First-principles data

According to band alignment in G0W0 (on r²SCAN's bands), the (100) surface of As2TeSe2 (C2/m) has a quasiparticle ionisation energy (IE) from G_0W_0 of 5.42 eV and an electron affinity χ of the lowest-energy surface from G_0W_0 of 4.66 eV.
At the r2SCAN level, wurtz-stannite CdLi2GeS4 shows a mass density of 3.18 g/cc, an energy above the convex hull of competing phases of -10 meV per atom and a cohesive energy of 3.49 eV per atom.
Measurements on TiSi2 (Fddd) find a formation enthalpy of -170 kJ/mol, or -0.59 eV per atom (give or take 0.029, by high-temperature calorimetry). According to the RPA on formation and cohesion (on r²SCAN's orbitals), C54 TiSi2 (Fddd, No. 70) (remark: from hcp Ti) has a formation energy E_f at the RPA level of -0.46 eV per atom.
According to r2SCAN, RhAgS2 (R3m, No. 160) has a magnetization M of 0.00 Bohr magnetons per atom.